Simulation summary

anatase HfO$_{2}$ (110) surface, t$_{film}$ = 7.1 Å / PBE / E$_{vac}$ − E$_{VBM}$ 5.93 eV
BiSbSeTe$_{2}$, nanosheet / PBE+D3(BJ) / E$_{vac}$ − E$_{VBM}$ 5.17 eV
Sn$_{3}$SiS$_{8}$, neutral vacant sulfur site (site 2 of 3) in a sheet, 24 atoms/cell / LDA (remark: doubtful) / E$_{vac}$ − E$_{VBM}$ 5.98 eV
alpha-cristobalite SiO2 (P41212), (001) surface, 5.2 Å film / HSE06@PBE / E$_{vac}$ − E$_{VBM}$ 9.15 eV [observed: SiO2 (amorphous): ionisation energy 9.4 eV]
SnGe$_{2}$ (11$\bar{2}$0) surface (P3m1, No. 156), 8.5 Å thick hydrogen-passivated film / WC / E$_{vac}$ − E$_{VBM}$ 4.40 eV
4H-CdI$_{2}$, nanosheet, N = 3 layers / PBEsol+D3(BJ) / E$_{vac}$ − E$_{VBM}$ 6.30 eV
beta-MgCl2 (P-3m1), sheet, 3 layers / LDA / E$_{vac}$ − E$_{VBM}$ 8.46 eV
ZrOSe (100) surface (P4/nmm, No. 129), t$_{film}$ = 5.5 Å / r²SCAN / E$_{vac}$ − E$_{VBM}$ 5.10 eV
YScInN$_{3}$ (11$\bar{2}$0) surface (P3m1, No. 156), t$_{film}$ = 6.7 Å / revPBE / E$_{vac}$ − E$_{VBM}$ 3.37 eV
As$_{2}$Sb$_{2}$Br$_{5}$ClI$_{6}$, nanosheet / PBE (remark: doubtful) / E$_{vac}$ − E$_{VBM}$ 6.77 eV
WSeTe (P$\bar{3}$m1, No. 164), nanosheet, N = 3 layers / PBE+D3(BJ) (remark: doubtful) / E$_{vac}$ − E$_{VBM}$ 4.07 eV
AlSb, (110) film, about 9 Å thick, with P for the outermost Sb / r²SCAN / E$_{vac}$ − E$_{VBM}$ 5.26 eV
YScN$_{2}$ (100) surface (P4/nmm, No. 129), t$_{film}$ = 10.1 Å / PBE / E$_{vac}$ − E$_{VBM}$ 3.01 eV
CdBr$_{2}$, substitutional gallium on the cadmium site in a sheet, 1 in every 12 substituted / HSE06 / E$_{vac}$ − E$_{VBM}$ 5.89 eV
B1 YN (001) surface, t$_{film}$ = 9.7 Å / PBEsol / E$_{vac}$ − E$_{VBM}$ 3.23 eV
MgO (Fm-3m), (110) surface, 7.5 Å film / LDA / E$_{vac}$ − E$_{VBM}$ 4.98 eV [observed: MgO (Fm-3m): ionisation energy 6.7 eV (MIES)]
Ge2SSe (Pmc21), sheet, 1 layer / rev-vdW-DF2 / E$_{vac}$ − E$_{VBM}$ 4.85 eV [observed: Ge2SSe (alloy, Pnma): ionisation energy 5.6 eV (XPS)]
W$_{2}$S$_{3}$Se (Cm, No. 8), nanosheet, N = 3 layers / PBE+D3(BJ) (remark: doubtful) / E$_{vac}$ − E$_{VBM}$ 4.43 eV
chalcopyrite CuGaSe2 (I-42d), (110) surface, 3.9 Å film / PBE / E$_{vac}$ − E$_{VBM}$ 5.50 eV
zinc-blende ZnSe (110) surface, t$_{film}$ = 4.0 Å / PBE / E$_{vac}$ − E$_{VBM}$ 5.97 eV [observed: ionisation energy 6.82 eV ((110) face)]
SnSiO$_{4}$ (010) surface (Cmmm, No. 65), t$_{film}$ = 15.9 Å / PBE0@PBE / E$_{vac}$ − E$_{VBM}$ 8.81 eV
rutile-type ZrO2 (P42/mnm), (001) surface, 8.1 Å film / HSE06@PBE / E$_{vac}$ − E$_{VBM}$ 6.39 eV
rock-salt SrO (Fm-3m), (110) surface, 5.4 Å film / PBE / E$_{vac}$ − E$_{VBM}$ 2.77 eV
Cd$_{3}$ZnSe$_{2}$Te$_{2}$ (010) surface (Cm, No. 8), t$_{film}$ = 8.9 Å / PW91 / E$_{vac}$ − E$_{VBM}$ 5.52 eV
Li$_{2}$HfO$_{3}$ (100) surface (C2/m, No. 12), t$_{film}$ = 18.7 Å / LDA / E$_{vac}$ − E$_{VBM}$ 6.29 eV
BiSbTe$_{3}$ (P2$_{1}$/m, No. 11), nanosheet, 1-layer / PBE+D3(BJ) / E$_{vac}$ − E$_{VBM}$ 5.11 eV
Bi6TeS5Se3, sheet / PBEsol+D3(BJ) (remark: doubtful) / E$_{vac}$ − E$_{VBM}$ 6.00 eV
rock-salt CsCl (001) surface, t$_{film}$ = 3.5 Å / PBEsol / E$_{vac}$ − E$_{VBM}$ 5.68 eV [observed: CsCl (Pm-3m): ionisation energy 7.71 eV (photoelectric threshold)]
Mg$_{5}$Se$_{2}$Te$_{3}$ (100) surface (C2/m, No. 12), t$_{film}$ = 4.6 Å / rSCAN / E$_{vac}$ − E$_{VBM}$ 5.63 eV
HfSnS$_{4}$ (110) surface (Imma, No. 74), t$_{film}$ = 5.1 Å / HSE06@PBE / E$_{vac}$ − E$_{VBM}$ 6.62 eV
zinc-blende InSb (110) surface (F$\bar{4}$3m, No. 216), t$_{film}$ = 11.7 Å / revPBE / E$_{vac}$ − E$_{VBM}$ 4.43 eV [observed: ionisation energy 4.77 eV (single crystal, (110) face, 300 K, p-type, 5e14 cm-3, photoelectric emission)]
As$_{2}$Se$_{3}$, neutral vacant selenium site (site 2 of 3) in a sheet, 30 atoms/cell / PBE0@PBE (remark: doubtful) / E$_{vac}$ − E$_{VBM}$ 5.38 eV